Within rev-vdW-DF2, a two-dimensional crystal of BiSbSe3 (R3m) (2 ML) is found to have a calculated minimum direct band gap of 0.455 eV.
Within DFT-LDA, the (010) facet of TaAlLi4O6 (Amm2) (15.5 Å thin film) is found to have a calculated minimum direct band gap of 3.336 eV.
The (001) facet of rock salt MgS (Fm-3m) (7.8 Å thin film) was studied in HSE06@PBE, where its calculated minimum direct band gap equals 4.313 eV.
Within PBE0@PBE, a two-dimensional crystal of BiLiCl2Br2 (Cmmm) (3 ML) is found to have a calculated minimum direct band gap of 4.470 eV.
Within HSE06@PBE, GeSi5 (Imm2) is found to have a calculated minimum direct band gap of 1.667 eV.
Within HSE06 hybrid DFT, a film with its surfaces parallel to the (001) planes of RbF (about 11 Å thick, with potassium in place of the outermost rubidium) is found to have a calculated minimum direct band gap of 6.814 eV.
In experiments on BN (hexagonal layered, P63/mmc), the smallest direct gap is 6.36 eV (film, 300 K, photocurrent excitation spectroscopy). The (110) surface of BN (F-43m) (7.6 Å film) was studied in LAK, where its calculated minimum direct band gap equals 3.987 eV.
Within HSE06 hybrid DFT, a two-dimensional crystal of ordered Hf0.5Zr0.5Se2 (C2/m) (4 ML) is found to have a calculated minimum direct band gap of 0.909 eV.
In the lab, GaInS3 (P61) shows a band gap of 2.73 eV (imaging spectroscopic ellipsometry). Within DFT (PBE), GaInS3 (Cm) is found to have a calculated minimum direct band gap of 1.023 eV.
As measured, bulk HfO2 (monoclinic, P21/c) has a smallest direct gap of 5.61 eV (powder, 300 K, diffuse reflectance). The (100) surface of HfO2 (P42/nmc) (7.2 Å film) was studied in PW91, where its calculated minimum direct band gap equals 3.756 eV.
Within DFT-LDA, PbSnO2 (P4mm) is found to have a calculated minimum direct band gap of 1.828 eV.
Within PBEsol+D3, CdPSe3 (R-3) is found to have a calculated minimum direct band gap of 1.264 eV.
In6PN5 (P31m) was studied in HSE06 hybrid DFT, where its calculated minimum direct band gap equals 0.624 eV.
A two-dimensional crystal of Sn3MgO4 (Pmm2) (2 ML) was studied in HSE06 hybrid DFT, where its calculated minimum direct band gap equals 2.233 eV.
In the lab, Ga0.8In0.2As (alloy, F-43m) shows a band gap of 1.13 eV (film, 300 K, direct; epitaxial single crystal on (100) GaAs, n = 1e17-1e18 cm-3, electroreflectance). Within HSEsol, InGa4As5 (R3m) is found to have a calculated minimum direct band gap of 0.757 eV.
Experiment gives WSSe (alloy, P63/mmc) an optical gap of 1.77 eV (1 layer, micro-photoluminescence peak). Within LDA (VWN), WSSe (R3m) is found to have a calculated minimum direct band gap of 1.780 eV.